Calculated properties

Compound & Space group & Case & experiment & Theory & Remark & Result \\
\hline
ilmenite-type ZnGeO$_{3}$ & R-3, No. 148 & - & - & DFT-PBEsol & - & volume 9.9 Å³/atom \\
sillimanite (Al$_{2}$SiO$_{5}$) & - & - & band gap = 9.1 eV (single crystal, XPS valence edge plus core-level electron energy loss onset) & DFT-r2SCAN & - & calculated widest gap near the Fermi level 5.966 eV; calculated gap between filled and empty levels 5.966 eV \\
hafnon (HfSiO$_{4}$) & - & neutral antisite silicon on the hafnium sublattice (Si$_{\mathrm{Hf}}$), 36-atom supercell, referenced to the pure elements & - & PW91 & doubtful: it includes the strain energy of another functional's geometry & defect formation energy 7.06 eV \\
ordered InSb$_{0.5}$As$_{0.5}$ & P-4m2, No. 115 & - & - & PET-OMat-S (machine-learned potential) & - & highest zone-centre vibration of the computed cell 185.3 cm⁻¹; energy of mixing from InAs and InSb in the F-43m structure 16.17 meV/atom \\